At the SCAN level, C14 HfMn₂ in P6₃/mmc, no. 194 shows an average volume per atom of 15.2 Å^3/atom. Experiment gives it a volume of 14.79 Å³/atom (diffraction).
At the vdW-DF2 level, orthorhombic Cs1 Dy1 Te3 Zn1 in Cmcm, no. 63 (remark: 4f levels left out) shows a calculated direct band gap of 1.27 eV. When it is measured, the band gap is 2.12 eV (approximate value).
According to r2SCAN+U, tetragonal Ni1 O6 Ta2 in P4₂/mnm, no. 136 has a spin magnetic moment of Ni of 1.71 μB. In experiments on Ni1 O6 Ta2 (P42/mnm), the ordered moment is 1.6 μB (for Ni, 1.5 K, neutron powder diffraction).
At the HSEsol level, orthorhombic O20 P5 Rb3 Ti3 in Pca2₁, no. 29 shows an E_form of -2.74 eV atom⁻¹.
According to MS2, rock-salt NaCl in Fm-3m (remark: without LO-TO splitting) has a maximum zone-center phonon frequency (no LO-TO splitting) of 165 cm^-1. In experiments on NaCl (Fm-3m), the highest zone-centre phonon is 164 cm⁻¹ (film, far-infrared transmission).
At the PBEsol level, triclinic Ag1 Bi1 P2 S6 in P1̄, no. 2 shows a length of lattice vector a of 6.348 angstrom, a lattice parameter c of 9.643 angstrom, an α of 93.32 degrees and an angle between the a and b axes of 96.70 degrees. In experiments on it, a = 6.383, b = 7.144, c = 9.537 Å (single crystal, 298 K, single-crystal X-ray diffraction, on the paper's own axes).
According to PBE+D3, cubic TlI has a length of lattice vector a of 4.192 angstrom. When it is measured, a = 4.18 Å (CsCl type).
According to HSE06+D3, rock-salt EuS (remark: without LO-TO splitting) has a maximum zone-center phonon frequency (no LO-TO splitting) of 190 cm^-1. Experiment gives it a zone-centre TO phonon of 186.5 cm⁻¹ (cubic, 2 K, IR measurement).
At the LAK level, NaCl-type BaO shows an elastic constant C33 of 127 GPa, an elastic constant C44 of 35.9 GPa and an elastic constant C66 of 35.9 GPa. Experiment gives it a C44 of 34 GPa (single crystal, single-crystal ultrasonics).
At the G0W0@r2SCAN, plus r2SCAN's shift by spin-orbit coupling level, orthorhombic Cs2 Hg1 Se2 in Pbam, no. 55 (on the r2SCAN+rVV10 structure) shows a calculated direct band gap of 3.74 eV. In experiments on it, the band gap is 2.9 eV (powder, diffuse reflectance).
According to MS2, hexagonal Mo3 O8 Zn2 in P6₃mc, no. 186 has an average volume per atom of 10.9 Å^3/atom. Experimentally, it has a volume of 11.00 Å³/atom (18 K, diffraction).
According to DD-r2SCANH, δ-Er₂S₃ in P2₁/m, no. 11 (on the r2SCAN structure) (remark: 4f levels left out) has a calculated direct band gap of 2.75 eV. In experiments on it, the band gap is 2.58 eV (monoclinic, single crystal).
At the LDA level, rock-salt YbSe shows an elastic constant C33 of 181 GPa, an elastic constant C44 of 32.8 GPa and an elastic constant C66 of 32.8 GPa.
At the revPBE level, cubic BaSnO₃ shows a shear modulus (isotropic average) of 84.2 GPa, an isotropic Young's modulus of 206 GPa, a ν (polycrystalline) of 0.224, an elastic constant C11 of 232 GPa, an elastic constant C12 of 70.6 GPa and an elastic constant C13 of 70.6 GPa. As measured, it has a shear modulus of 99.9 GPa (ceramic, 298 K, 95% dense), a Young's modulus of 244 GPa (cubic, ceramic) and a Poisson's ratio of 0.22 (ceramic, 298 K, 95% dense, derived from measured E and G).
At the r2SCAN level, spinel Si₃N₄ shows an E_form of -1.11 eV atom⁻¹. Measurements on Si3N4 (Fd-3m) find a formation enthalpy of -776 kJ/mol (powder, oxide melt drop solution calorimetry).
According to optB88-vdW, Rh has a length of lattice vector a of 3.833 angstrom. When it is measured, a = 3.803 Å (fcc).